Calculated properties

We ran r2SCAN+rVV10 on RuPS (P2₁/c) and found that its bulk modulus is 179 GPa.

We ran r2SCAN+rVV10 on BSeCl (P6₃mc) and found that its bulk modulus is 38 GPa.

We ran r2SCAN+rVV10 on TmAgPo₂ (P-3m1) and found that its bulk modulus is 53 GPa.

When Ba₂Nb₅O₉ (P4/mmm) is calculated with r²SCAN, the bulk modulus is 194 GPa.

We ran r²SCAN on melilite-type Y₂Be₂SiO₇ and found that its bulk modulus is 173 GPa.

We ran r²SCAN on TcAlGe (I4mm) and found that its bulk modulus is 189 GPa.

We ran r²SCAN on L12 CoNi3 (Pm-3m) and found that its bulk modulus is 213 GPa.

We ran r²SCAN on W2IrAl2 (I4/mmm) and found that its bulk modulus is 225 GPa.

When La₂TiVO₆ (P2₁/c) is calculated with r2SCAN+U, the bulk modulus is 165 GPa.

When SnGe₂O₆ (Pbcn) is calculated with r²SCAN, the bulk modulus is 237 GPa.

We ran r²SCAN on RhNbO₄ (I4₁md) and found that its bulk modulus is 240 GPa.

We ran r2SCAN+rVV10 on Rb₁₁Ag₃O₅ (R3m) and found that its bulk modulus is 23 GPa.

When NaBa₃Hf₂Nb₂O₁₂ (P-4m2) is calculated with r²SCAN, the bulk modulus is 180 GPa.

We ran r²SCAN on SrNiAl₂ (Cmcm) and found that its bulk modulus is 60 GPa.

We ran r2SCAN+rVV10 on Ba₂CdTaO₆ (Fm-3m) and found that its bulk modulus is 132 GPa.

We ran r²SCAN on YSi₈O (R-3m) and found that its bulk modulus is 101 GPa.

We ran LDA on Ti3TlN (Pm-3m) and found that its bulk modulus is 182 GPa.

We ran r²SCAN on KFe2Te2 (Cmmm) and found that its bulk modulus is 31 GPa.

When PbPtSe3 (Cmcm) is calculated with r2SCAN+rVV10, the bulk modulus is 60 GPa.

We ran r2SCAN+rVV10 on In₂SnSe₃ (P3m1) and found that its bulk modulus is 25 GPa.

When TmFe₄Si₂ (Pnnm) is calculated with r²SCAN, the bulk modulus is 142 GPa.

We ran r²SCAN on MgSc₄Ti₁₁N₁₇ (P1) and found that its bulk modulus is 246 GPa.

We ran r²SCAN on Ti2VMn5Co4Ge4 (P-42m) and found that its bulk modulus is 164 GPa.

We ran r²SCAN on NaAgSnS3 (Cc) and found that its bulk modulus is 38 GPa.

When RaPb₂ (P-3m1) is calculated with r²SCAN, the bulk modulus is 31 GPa.

Experiment gives MoTe2 (P63/mmc) a bulk modulus of 39.4 GPa (by x-ray diffraction under pressure, on a powder). When 2H-molybdenum ditelluride (P6₃/mmc) is calculated with r2SCAN+D4, the bulk modulus is 37 GPa.

We ran r2SCAN+rVV10 on LiIn3GaP3TeS (C2) and found that its bulk modulus is 54 GPa.

When NaLiPbSnBi6 (P21/m) is calculated with r2SCAN+rVV10, the bulk modulus is 30 GPa.

When Ac₂MgO₄ (I4/mmm) is calculated with r²SCAN, the bulk modulus is 125 GPa.

We ran r2SCAN+rVV10 on Pd₆TeO₈ (Fm-3m) and found that its bulk modulus is 163 GPa.

When CoFe₂TcO₆ (R3) is calculated with r2SCAN+U, the bulk modulus is 211 GPa.

We ran r2SCAN+U on Mg₃₀FeVO₃₂ (P4/mmm) and found that its bulk modulus is 168 GPa.